First-principles data

strontium chloride (SrCl2) [P-3m1]
functional: vdW-DF3-opt2
cell volume per atom: 31.0 Å³/atom
experimental value: SrCl2 (Fm-3m): volume 28.23 Å³/atom (diffraction)

intermetallic Rh3Tl4In2 [I4/mcm]
functional: DFT-r2SCAN
ΔHf: -0.15 eV/atom

Cs2U3Si2O13 [R-3m]
functional: r2SCAN+U
remark: the magnetic order is undecided
maximum local magnetic moment: 0.88 μ_B
μ0M: 0.07 T
energy by which FM order is favored over the best competing order: 0.0 meV per magnetic atom

V2O3F [P21]
functional: r2SCAN+U
cell volume per atom: 10.3 Å³/atom